- MoReS6 (#123), at 4 gigapascals: GGA-PBEsol calculated bandgap energy 0.00 eV
- rock-salt SrTe (Fm-3m): RPBE+U calculated bandgap energy 1.74 eV; vs lab value: smallest direct gap 3.6 eV (optical spectroscopy)